Within PET-OMAD-S (machine-learned potential), As3Y2Zr (I4/mmm) (remark: without LO-TO splitting) is found to have a highest-frequency Γ mode without LO–TO splitting of 229 1/cm.
Within DFT-PBEsol, AlHf2Si2 (Immm) (-1.6% biaxial strain in the (010) plane) is found to have a calculated band gap of 0.00 eV.
Within DFT-HSE06, GeIn2Pd3 (P6/mmm) (remark: without LO-TO splitting) is found to have a highest-frequency Γ mode without LO–TO splitting of 264 1/cm.
ordered CsSbS0.5TeSe0.5 (P1) was studied in TPSS (remark: doubtful: it includes the strain energy of another functional's geometry), where its formation energy from the elements equals -0.65 eV/atom.
Within vdW-DF3-opt2, LaMg2Pd2Si4Y (C222) is found to have a formation energy from the elements of -0.75 eV/atom.
Within BEEF-vdW, GeRu2 (Fm-3m) is found to have a min. optical phonon freq. at Γ (imag. as negative) of 154.3 1/cm.
Within rev-vdW-DF2, ClPSe (R3m) is found to have a hole effective mass (harmonic mean over directions) of 0.713 m_0, a G_VRH of 17.63 GPa, a Young's modulus (Voigt–Reuss–Hill average) of 44.98 GPa, an elastic stiffness c11 of 94.29 GPa and an elastic stiffness c12 of 29.40 GPa.
V6RhNi (Pm-3) was studied in DFT-r2SCAN, where its EPC constant λ equals 0.513 and its electronic MFP λ_e (T = 300 K) equals 2.528 nm.
Sr2CaO3 (P-3m1) (+0.5% biaxial strain in the (0001) plane) was studied in M06, where its calculated band gap equals 5.57 eV.
Within DFT-HSE06, ordered In0.5Ga0.5Sb0.75As0.25 (P3m1) (+3% biaxial strain in the (0001) plane) is found to have an electronic density of states near the Fermi level (within about 0.2 eV) of 0.045 states/eV per atom, a total energy per atom referenced to zero strain of 17.29 meV per atom and a mean biaxial stress (tension positive) of 2.875 GPa.
Experiment gives unstrained SiC (3-layer polytype, F-43m) a highest zone-centre phonon of 795 cm⁻¹ (Raman). 4H-SiC (P63mc) (+4.5% shear strain between [0001] and [1-100]) was studied in DFT-r2SCAN (remark: without LO-TO splitting), where its highest-frequency Γ mode without LO–TO splitting equals 928 1/cm.
ordered Ba0.5Ca0.5AgAs (P-3m1) was studied in PET-MAD-S 1.6 (machine-learned potential), where its G_VRH equals 30.71 GPa, its Young's modulus (Voigt–Reuss–Hill average) equals 77.44 GPa, its elastic stiffness c11 equals 119.1 GPa, its elastic stiffness c12 equals 43.06 GPa, its elastic stiffness c13 equals 29.19 GPa and its elastic stiffness c33 equals 67.78 GPa.
CoAg2Cu (P4/mmm) was studied in PBEsol+SOC, where its calculated band gap equals 0.00 eV.
Within DFT-r2SCAN, H2RbSi (C2) (-1% biaxial strain in the (100) plane) is found to have a min. optical phonon freq. at Γ (imag. as negative) of 57.64 1/cm, a mean clamped-ion dielectric constant of 3.204 and a long-wavelength index of refraction (isotropic average) of 1.790.
Within PBEsol+DMFT, Ga2MnRu3 (P-3m1) is found to have a largest long-lived d-shell local moment in the paramagnetic state of 3.004 μ_B and a maximum equal-time d-shell moment of 3.296 μ_B.
Cu4OS3 (I-42m) was studied in PBEsol+D3, where its electronic density of states near the Fermi level (within about 0.2 eV) equals 0.421 states/eV per atom.
Within DFT-HSE06, RbFeTe2 (C2/c) is found to have a mean distance d_avg of the 2 nearest atoms from the Te site of 2.584 angstrom.
Within r²SCAN+D3(BJ)-ATM, As2In6N3P (P31m) (at 8 GPa) is found to have an average volume per atom of 19.3 Å^3/atom.
BaNNa (I4mm) was studied in DFT-HSE06, where its average volume per atom equals 20.6 Å^3/atom.
Pt2RhZn (C2/m) was studied in WC, where its electronic density of states near the Fermi level (within about 0.4 eV) equals 0.746 states/eV per atom.
Within PET-MAD-S 1.6 (machine-learned potential), As2Ba2Mg (Cmc2_1) is found to have a min. optical phonon freq. at Γ (imag. as negative) of 61.82 1/cm, a Tr(κ_L)/3 at room temperature of 1.828 W m-1 K-1 and an isotopically pure lattice thermal conductivity κ_pure at room temperature, averaged over x, y and z of 1.837 W m-1 K-1.
Within HSE06+D3(BJ), Ca3Sb2S4Te2 (R-3m) (+1.5% biaxial strain in the (0001) plane, other dimensions held) is found to have a calculated lowest direct bandgap of 1.331 eV, a total energy per atom referenced to zero strain of 4.556 meV per atom and a mean biaxial stress (tension positive) of 1.900 GPa.
Sc6YBiO12 (R-3) was studied in rVV10, where its hole effective mass (harmonic mean over directions) equals 1.957 m_0.
Within PET-OMAD-S (machine-learned potential), Ba4MgTe5 (R-3m) is found to have a G_VRH of 16.11 GPa, a Young's modulus (Voigt–Reuss–Hill average) of 41.66 GPa, an elastic stiffness c11 of 49.37 GPa, an elastic stiffness c12 of 24.67 GPa, an elastic stiffness c13 of 24.95 GPa and an elastic stiffness c33 of 54.03 GPa.
ordered In0.5Ga0.5S (R3m) (-1% uniaxial strain along [0001]) was studied in r²SCAN+D3(BJ), where its calculated band gap equals 1.47 eV.
Within MACE-MPA-0 (machine-learned potential), MnV4W (F-43m) is found to have a formation energy from the elements of 0.08 eV/atom.
Within HSE06+D3, VSeBr (P21/m) (at 4 GPa) is found to have a longest center-to-vertex distance in the Se coordination polyhedron of 2.474 angstrom and a dilatation ΔV/V of -11.31 %.
In the lab, LaSi2 (I41/amd) shows a resistivity of 274 μΩ cm (298 K) and a resistivity of 236 μΩ cm (tetragonal). α-ThSi2-type LaSi2 (I41/amd) was studied in DFT-PBEsol, where its min. optical phonon freq. at Γ (imag. as negative) equals 113.0 1/cm, its basal-plane resistivity due to electron-phonon scattering at room temperature equals 20.95 μΩ-cm, its c-axis electron-phonon resistivity at room temperature equals 19.55 μΩ-cm, its EPC constant λ equals 0.544 and its electronic MFP λ_e (T = 300 K) equals 6.384 nm.
O6RuScSr2 (Fm-3m) was studied in DFT-HSE06 (remark: not the ground state), where its calculated band gap equals 1.85 eV.
CoPt2Cu (C2/m) was studied in DFT-r2SCAN, where its electronic density of states near the Fermi level (within about 0.4 eV) equals 0.715 states/eV per atom, its spin polarization around the Fermi energy equals -53.12 % and its largest single-site spin moment (m_max) equals 2.089 μ_B.
Within DFT-r2SCAN, HgSiF6 (R-3) is found to have a static dielectric constant ε_0 of 6.8.
Within DFT-HSE06, Ta2WIr (Fm-3m) is found to have a min. optical phonon freq. at Γ (imag. as negative) of 140.9 1/cm.